hexagonal AlNiYb (P6̄2m) | the Hubbard-I limit (on PBEsol, with multiplets scaled to measurement) | Hubbard-I f-ion valence 3 | energy to transfer an electron from the valence band to the f shell (Hubbard-I) 0.7 eV
tetragonal NpBa₂S₆ (I4̄m2) | the Hubbard-I limit (on PBEsol, with multiplets scaled as the lanthanides' are) | Hubbard-I f-ion valence 4 | energy to transfer an electron from the valence band to the f shell (Hubbard-I) 0.3 eV
hexagonal SnEu₂Cl₆ (P6̄2m) | the Hubbard-I limit (on PBEsol, with multiplets scaled to measurement) | Hubbard-I f-ion valence 2
hexagonal HgAuYb (P6̄2m) | the Hubbard-I limit (on PBEsol, with multiplets scaled to measurement) | Hubbard-I f-ion valence 2